First-principles data

Within r2SCAN0, stibiocolumbite (NbSbO4) is found to have a calculated E_g^dir of 4.84 eV. Measurements on NbSbO4 (Pna21) find a band gap of 3.12 eV (powder).

Within PBE0, wurtzite ZnS (P63mc, No. 186) is found to have a bulk modulus K of 76 GPa. As measured, it has a bulk modulus of 80 GPa (energy-dispersive x-ray diffraction in a diamond anvil cell).